DFT results

Task: estimate the rev-vdW-DF2 result for BiBaS2F [P4/nmm].
Answer: average volume per atom 25.4 Å³ per atom

Task: estimate the GGA-PBE result for TaTe4 [P4/mcc] (-2.4% biaxial strain parallel to (001)).
Answer: average volume per atom 29.7 Å³ per atom
Experimentally, unstrained TaTe4 (P4cc) has a volume of 28.89 Å³/atom (diffraction).

Task: estimate the EAM (force field) result for PdNi3 [C2/m].
Answer: average volume per atom 12.0 Å³ per atom

Task: estimate the MACE-MPA-0 (machine-learned potential) result for Al4NiPt3 [R3] (-1.2% biaxial strain parallel to (0001)).
Answer: average volume per atom 14.0 Å³ per atom

Task: estimate the DFT-LDA result for Mg2ZrO4 [Imma].
Answer: average volume per atom 11.6 Å³ per atom

Task: estimate the SevenNet-0 (machine-learned potential) result for Cr2FeS4 [Fd-3m] (+2.4% [110] uniaxial strain).
Answer: average volume per atom 17.3 Å³ per atom
In experiments on unstrained Cr2FeS4 (Fd-3m), the volume is 17.83 Å³/atom (diffraction).

Task: estimate the vdW-DF-cx result for tetragonal TiBaO3 (+0.5% [001] uniaxial strain).
Answer: average volume per atom 12.9 Å³ per atom
Experiment gives unstrained TiBaO3 (P4mm) a volume of 12.81 Å³/atom (298 K, diffraction).

Task: estimate the MACE-MPA-0+D3(BJ) (machine-learned potential) result for Al3Ga2N2As3 [Cm] (remark: doubtful: it relaxed to a cell whose proportions differ from the given one's by over 8%).
Answer: average volume per atom 16.8 Å³ per atom

Q: What does PET-MAD-S 1.6 (machine-learned potential) give for Y2ScInN4 [I-4m2]?
A: The average volume per atom is 13.4 Å³ per atom.

Q: What does PET-MAD-S 1.6 (machine-learned potential) give for chalcopyrite ZnGeAs2 [I-42d] (-1% biaxial strain parallel to (110))?
A: The average volume per atom is 22.3 Å³ per atom.
In the lab, unstrained ZnGeAs2 (I-42d) shows a volume of 22.40 Å³/atom (diffraction).

Q: What does r²SCAN give for cubic NbAgO3?
A: The average volume per atom is 12.4 Å³ per atom.
When NbAgO3 (Pbcm) is measured, the volume is 12.15 Å³/atom (292 K, diffraction).

Task: estimate the PET-OMAD-S (machine-learned potential) result for Ta2NbCN2 [P3m1].
Answer: average volume per atom 10.9 Å³ per atom

Q: What does PET-OMAD-S (machine-learned potential) give for Na6SiWO8 [P2] (+1% biaxial strain parallel to (100))?
A: The average volume per atom is 12.0 Å³ per atom.

Task: estimate the rev-vdW-DF2 result for ordered W0.5Mo0.5S0.5Te1.5 [P3m1] (+2.4% [1-100] uniaxial strain).
Answer: average volume per atom 24.4 Å³ per atom

Q: What does vdW-DF give for BAs [P63/mmc] (+3% [11-20] uniaxial strain)?
A: The average volume per atom is 21.2 Å³ per atom.
In the lab, unstrained BAs (F-43m) shows a volume of 13.63 Å³/atom (diffraction).

Q: What does WC give for fluorite-type SnO2 [Fm-3m]?
A: The average volume per atom is 11.3 Å³ per atom.
Experimentally, SnO2 (P42/mnm) has a volume of 11.92 Å³/atom (diffraction).